compound  space group  system  method  remark  result  experiment
Ir2LaZr2  I4/mmm, No. 139  -  HSE06  -  lowest zone-center optical phonon frequency (negative if imaginary) 73.82 cm^-1  -
HgGa4Sb4Te  R3m  -1% uniaxial strain along [11-20]  r²SCAN  -  lowest zone-center optical phonon frequency (negative if imaginary) 20.32 cm^-1  -
ordered AlP0.5As0.25Sb0.25  Amm2, No. 38  -  r²SCAN  -  electron effective mass m* 0.28 m_e  -
CaF6Pb  R-3, No. 148  -  LDA  doubtful: it includes the strain energy of another functional's geometry  formation energy per atom -2.88 eV atom⁻¹  -
AgCu2  I4/mmm, No. 139  -  r2SCAN+rVV10  -  cell volume per atom 13.3 A^3/atom  -
ordered Ge0.375Si0.625  P-4m2, No. 115  +2.4% equibiaxial strain in (110)  GFN1-xTB (tight binding)  doubtful: the gap is so narrow that the bands may be crossed or inverted  theoretical band gap 0.09 eV  -
ordered Hf0.5Zr0.5MoSi  I4mm, No. 107  -  GGA-PBEsol  -  bulk modulus B 182 GPa  -
Ga3Sr2Zn  Cm, No. 8  -  r²SCAN  -  cell volume per atom 23.4 A^3/atom  -
AuCu2S4Sb  I-42m, No. 121  +2% [001] uniaxial strain  GGA-PBEsol  -  density of states N(E) averaged over approximately EF ± 0.2 eV 0.279 states/eV per atom; E(ε) − E(0) 1.028 meV/atom; applied uniaxial stress (σ > 0 for tension) 0.764 GPa  -
zinc-blende BeSe  F-43m  +1.12% shear strain between [001] and [110]  GGA-PBEsol  -  E(ε) − E(0) 0.452 meV/atom; shear stress 0.752 GPa  -
HfCuNi3Zn  R3m  -  PET-OMat-S (machine-learned potential)  -  stiffness matrix element C44 61.53 GPa; Poisson's ratio (Hill) 0.306; vL (polycrystal) 4.933 km s⁻¹; transverse acoustic velocity vT in polycrystalline form 2.610 km s⁻¹; Debye temperature from elastic wave velocities 369.5 K  -
CaCu2Pt3  P6/mmm, No. 191  at the lattice parameters of BaPt3Cu2  AM05  doubtful  density of states N(E) averaged over approximately EF ± 0.2 eV 0.609 states/eV per atom  -
Co2NiZnN  P4/mmm  -  r²SCAN  -  lowest zone-center optical phonon frequency (negative if imaginary) 152.1 cm^-1  -
ordered Ga0.75Al0.25P0.25Sb0.75  Cm, No. 8  -  LDA  doubtful: it includes the strain energy of another functional's geometry  formation energy per atom -0.18 eV atom⁻¹  -
Be2Cd3STe4  Imm2, No. 44  4 GPa  GGA-PBEsol  without LO-TO splitting  highest-frequency Γ mode without LO–TO splitting 579 cm^-1  -
BaCdF2H2O2  Pm, No. 6  -  SevenNet-0 (machine-learned potential)  -  formation energy per atom -2.04 eV atom⁻¹  -
AgCl4Cu2  I-4, No. 82  -  r²SCAN  -  cell volume per atom 23.4 A^3/atom  -
tetragonal Cu2HgI4  -  +3% [001] uniaxial strain  TM  -  theoretical band gap 0.74 eV  Cu2HgI4 (I-42m): band gap = 1.96 eV (film, optical measurement)
KLi2Sb  Amm2, No. 38  -  LDA  -  theoretical band gap 0.71 eV  -
PbZn3Se3Te  P3m1  -  r2SCAN+rVV10  -  cell volume per atom 26.7 A^3/atom  -
GeS2  I-42d, No. 122  +1.5% equibiaxial strain in (001)  HSE06  -  theoretical direct band gap 3.877 eV; E(ε) − E(0) 0.686 meV/atom; average of the two in-plane principal stresses (tension taken as positive) 0.298 GPa  -
C3GeSnV3  Amm2, No. 38  -  GGA-PBEsol  -  Debye temperature from elastic wave velocities 305.7 K  -
orthorhombic BaSi2  -  +1.5% [001] uniaxial strain  GGA-PBEsol  without LO-TO splitting  highest-frequency Γ mode without LO–TO splitting 485 cm^-1  BaSi2 (orthorhombic, Pnma): highest zone-centre phonon = 486 cm⁻¹ (film, Raman microscopy)
BaO  F-43m, No. 216  -  GGA-PBEsol  -  formation energy per atom -2.57 eV atom⁻¹  BaO (Fm-3m): formation enthalpy = -553.5 kJ/mol, or -2.868 eV/atom
Ni3Pb  I4/mmm, No. 139  -  r²SCAN  -  lattice constant a 3.835 Å; cell parameter along the c axis 7.233 Å; density ρ 11.97 g/cm^3; average nearest-neighbor distance 2.635 Å; mean bond length at the Pb site for 12-fold coordination 2.661 Å  -
ordered PbS0.5Se0.5  C2/m, No. 12  -  PET-OMAD-S (machine-learned potential)  -  formation energy per atom -0.54 eV atom⁻¹  -
AsNaSn  P3m1, No. 156  -  r²SCAN  -  directionally averaged hole effective mass (harmonic mean) 0.407 m_e  -
V2GaC  P63/mmc  -  optB88-vdW  -  density of states N(E) averaged over approximately EF ± 0.2 eV 0.604 states/eV per atom  -
C4CaN4PbS4  C2, No. 5  -  BEEF-vdW  doubtful  directionally averaged hole effective mass (harmonic mean) 1.603 m_e  -
PbS2Sn  R-3m, No. 166  -  r²SCAN  doubtful: the gap is so narrow that the bands may be crossed or inverted  theoretical direct band gap 0.054 eV  -
ScSbO4  Cmmm  -1% biaxial strain in the (010) plane  r²SCAN  -  theoretical direct band gap 2.470 eV  -
In3S2Se2  C2/m, No. 12  -  SG4  -  formation energy per atom -0.50 eV atom⁻¹  -